## AlGaN2 (space group Pmmn), at 8 GPa
PBEsol results
remark: without LO-TO splitting
ω_max(Γ): 702 1/cm

## B2 FeSi, +2% biaxial strain in the (110) plane, other dimensions held
HSE06 results
remark: without LO-TO splitting
ω_max(Γ): 316 1/cm
experimental value: unstrained FeSi (cubic, P213): highest zone-centre phonon 466 cm⁻¹ (single crystal, 20 K, infrared reflectivity with Kramers-Kronig analysis)

## Sn2TiS3Se3 (space group R3)
rVV10 results
remark: without LO-TO splitting
ω_max(Γ): 320 1/cm

## AgGaGe5 (space group P4/mmm)
PBEsol results
remark: without LO-TO splitting
ω_max(Γ): 162 1/cm

## VTa2Si2C5 (space group P3m1)
PBEsol results
remark: without LO-TO splitting
ω_max(Γ): 788 1/cm

## LuLiSTe (space group P3m1)
MACE-MPA-0 (machine-learned potential) results
remark: without LO-TO splitting
ω_max(Γ): 365 1/cm

## Ir2Si (space group I4/mmm), on the lattice of Pt2Si
HSE06 results
remark: without LO-TO splitting
ω_max(Γ): 347 1/cm

## Sn2SrBr5Cl (space group Cm)
r2SCAN results
remark: without LO-TO splitting
ω_max(Γ): 173 1/cm